formula; symmetry; system; functional; remark; result; expt.
cubic ScZrRuPt; F4̄3m; -; LDA; -; lowest zone-centre optic mode frequency (negative when imaginary) 114.4 cm-1; -
Zr2Ta2SiGe; Imma; -; HSE; -; mean atomic volume 18 A^3/atom; -
orthorhombic BaSi2; Pnma; -1.6% biaxial strain in the (010) plane; MACE-MPA-0 (machine-learned potential); -; "total energy per atom referenced to zero strain 3.248 meV/atom; average of the two in-plane principal stresses (tension taken as positive) -1.148 GPa"; -
ZrCuSiAs-type LaZnAsO; -; -; r²SCAN; doubtful: two programs disagree under PBEsol; lattice thermal conductivity in the c direction at 300 K 3.508 W m-1 K-1; -
theta-manganese mononitride; I4/mmm; -3% uniaxial strain along [110]; HSE; -; total magnetic moment per atom 0.0 μ_B/atom; -
tetragonal NbAlN₂; I4₁/amd; -; PET-OMat-S (machine-learned potential); -; formation energy from the elements -1.0 eV per atom; -
VRhZn; P4/nmm; -3% biaxial strain in the (001) plane; vdW-DF3-opt2; -; mean atomic volume 13 A^3/atom; -
InAl3P2As2; P-4m2; +2% uniaxial strain along [110]; GFN1-xTB (tight binding); -; mean atomic volume 23 A^3/atom; -
orthorhombic BaP; Immm; -; B1WC; -; mean atomic volume 34 A^3/atom; -
tetragonal ordered Cd₀.₂₅Zn₀.₇₅S; P4̄m2; -; evGW0@r2SCAN; -; calculated lowest direct band-gap energy E_dir 3.156 eV; Cd0.25Zn0.75S (alloy, P63mc): band gap 3.2 eV (film, optical absorption)
TiMg2; P6/mmm; -; BEEF-vdW; -; lowest zone-centre optic mode frequency (negative when imaginary) -44.80 cm-1; -
BaIr2O6; P-31m; -; PET-OMat-S (machine-learned potential); -; "elastic modulus C44 31.79 GPa; Poisson's ratio (Hill) 0.328; aggregate compressional wave velocity VP 4.295 km s⁻¹; aggregate shear-wave velocity VS 2.171 km s⁻¹; ΘD (elastic) 289.3 K"; -
monoclinic ZrTa₂W₃; P2/m; -; MACE-MPA-0 (machine-learned potential); -; "Voigt–Reuss–Hill shear modulus 72.95 GPa; polycrystalline Young's modulus (Hill) 199.1 GPa; Poisson's ratio (Hill) 0.365; aggregate compressional wave velocity VP 4.652 km s⁻¹; aggregate shear-wave velocity VS 2.146 km s⁻¹; ΘD (elastic) 276.9 K"; -
orthorhombic BaSrAg₂Ge₆; Amm2; -; r2SCAN+SOC; -; "density of electronic states g(E) within roughly 0.4 eV on either side of the Fermi level 0.268 states/eV per atom; energy of mixing ΔE_mix (reference states: SrAgGe₃ and BaAgGe₃, both in space group I4mm) 1.812 meV/atom"; -
CsHSe; Ama2; -; RS-DDH; -; calculated lowest direct band-gap energy E_dir 4.812 eV; -
trigonal SrZnCu₂As₂; P3̄m1; -; r²SCAN; -; lowest zone-centre optic mode frequency (negative when imaginary) 38.87 cm-1; -